Computed values

crystal & symmetry & system & theory & remark & theoretical band-gap energy [eV] & measured \\
\hline
hexagonal Ca2PdC6 & #187 & - & DFT-r2SCAN & - & 0.00 & - \\
Hf2VCrSi2 & P-4m2 & - & DFT-r2SCAN & - & 0.00 & - \\
monoclinic Co2Mn4O11 & #15 & - & r2SCAN+U & - & 1.15 & - \\
trigonal RbK2TmV2O8 & #164 & - & HSEsol & 4f levels left out & 5.09 & - \\
rhombohedral LiIrO2 & #166 & - & DFT-r2SCAN & - & 1.96 & - \\
orthorhombic NiMo17S36 & #38 & - & HSE06+D3 & - & 0.46 & - \\
HgScO2 & C2/m & - & DFT-HSE06 & - & 1.81 & - \\
monoclinic MgGa2O4 & #13 & - & DFT-HSE06 & - & 4.66 & - \\
KPr3C2Te3 & C2221 & - & DFT-HSE06 & 4f levels left out & 0.00 & - \\
monoclinic TlIn6Al8IrO24 & #10 & - & r2SCANh & - & 1.92 & - \\
orthorhombic RbGeCl3 & #33 & - & DFT-HSE06 & - & 3.27 & RbGeCl3 (P21/m): optical gap = 3.9 eV (powder, UV-visible absorption edge) \\
Na4W11Si18 & I4/mmm & - & r2SCAN+rVV10 & - & 0.00 & - \\
Ti8Ge16O47Se & P1 & start: r²SCAN & GW (G0W0@r2SCAN) & - & 4.55 & - \\
tetragonal Rb2PtSnSe4 & #140 & - & r2SCAN+rVV10 & - & 1.64 & - \\
cubic MgCu3Zn3 & #217 & - & DFT-r2SCAN & - & 0.00 & - \\
orthorhombic YBeAlO4 & #62 & - & DFT-HSE06 & - & 6.59 & - \\
LiTa5O13 & Pmc21 & - & evGW0 & - & 4.38 & - \\
monoclinic GeTa2O6 & #9 & - & DFT-HSE06 & - & 3.33 & - \\
orthorhombic Sr3Lu(BO3)3 & #36 & - & DFT-HSE06 & - & 5.44 & - \\
Ba2BeO3 & C2/m & - & DFT-r2SCAN & - & 3.45 & - \\
rhombohedral LiCuO2 & #166 & - & r2SCAN+U+rVV10 & - & 1.27 & - \\
trigonal Ge2As2Te5 & #164 & - & DFT-HSE06 & - & 0.50 & - \\
trigonal SiC & #164 & - & DFT-HSE06 & - & 2.47 & SiC (4H, P63mc): band gap = 3.23 eV (approximate) \\
orthorhombic BeSiAs2 & #26 & start: r²SCAN & GW (G0W0@r2SCAN) & - & 1.58 & - \\
triclinic LaTa3W2MoS12 & #2 & - & DFT-HSE06 & - & 1.25 & - \\
rhombohedral K8Bi7SbO24 & #146 & - & DFT-HSE06 & - & 2.83 & - \\
K2AcF5 & Cmcm & - & DFT-HSE06 & - & 8.02 & - \\
rhombohedral RbLi2Bi2SbTe3Se3 & #160 & treated as non-magnetic & r2SCAN+rVV10 & - & 0.00 & - \\
MgCd2Se2S & Cmc21 & - & DFT-HSE06 & - & 2.46 & - \\
monoclinic Mg5SeS4 & #12 & - & HSE06+D3 & - & 3.48 & - \\
monoclinic EuIn2Ga8HfF36 & #5 & - & DFT-HSE06 & - & 0.00 & - \\
triclinic Sr12Al14O33 & #1 & - & DFT-HSE06 & - & 4.03 & - \\